Simulation summary

DFT-r2SCAN run on Ba2Pd2SeS3 (space group Ima2) finished: theoretical energy gap = 0.43 eV
DFT-PBEsol run on Co4AgRu5 (space group P4/mmm), -1% uniaxial strain along [100] finished: density of states N(E) averaged over approximately EF ± 0.2 eV = 1.259 states/eV per atom, spin polarization near EF = -4.45 %, highest spin moment of any atom = 0.851 μ_B, E_strain = 1.381 meV/atom, σ_uniaxial (tensile > 0) = -3.467 GPa
r2SCAN-L run on VSCl (space group C2/m), -2.4% uniaxial strain along [010], other dimensions held (remark: doubtful: the average over energy may be far from the value at the Fermi level itself, and can even change the other way) finished: density of states N(E) averaged over approximately EF ± 0.2 eV = 0.682 states/eV per atom
PBEsol+DMFT run on Ca2Ni3As (space group R-3m), +2.4% shear strain between [0001] and [11-20] finished: largest lasting magnetic moment of any d shell in the paramagnetic regime = 0.074 μ_B, highest instantaneous on-site magnetic moment of the d electrons = 0.940 μ_B, ratio of the quasiparticle effective mass to the band mass = 1.261
mBEEF run on titanium(IV) telluride (TiTe2) (space group P63mc), on the lattice of ZrTe2 (remark: doubtful: the average over energy may be far from the value at the Fermi level itself, and can even change the other way) finished: density of states N(E) averaged over approximately EF ± 0.2 eV = 0.458 states/eV per atom
DFT-PBEsol run on NbTa2SiC4 (space group P3m1) (remark: without LO-TO splitting) finished: top zone-centre optical mode = 730 1/cm
DFT-PBEsol run on SrInAlS4 (space group P4/nbm) finished: ΔHf = -1.29 eV atom⁻¹
DFT-HSE06 run on ditantalum pentoxide (Ta2O5) (space group C2/m), at 6 GPa finished: atomic volume = 13.0 Å^3/atom [experiment: Ta2O5 (Pmmm) at ambient pressure: volume = 12.73 Å³/atom (diffraction)]
rev-vdW-DF2 run on HfZr4Se5Te5 (space group P3m1), +3% uniaxial strain along [1-100], other dimensions held finished: density of states N(E) averaged over approximately EF ± 0.4 eV = 0.291 states/eV per atom, E_strain = 6.069 meV/atom, σ_uniaxial (tensile > 0) = 2.351 GPa
GAM run on ordered Cd0.125Zn0.875 (space group Fm-3m) finished: lowest zone-centre optic mode frequency (negative when imaginary) = 77.13 1/cm
DFT-HSE06 run on In3GaSbAs3 (space group R3m), at 4 GPa finished: theoretical smallest valence-to-conduction band gap at the same k-point = 0.723 eV
DFT-PBEsol run on RuRe3 (space group P21/m) finished: density of states N(E) averaged over approximately EF ± 0.2 eV = 0.887 states/eV per atom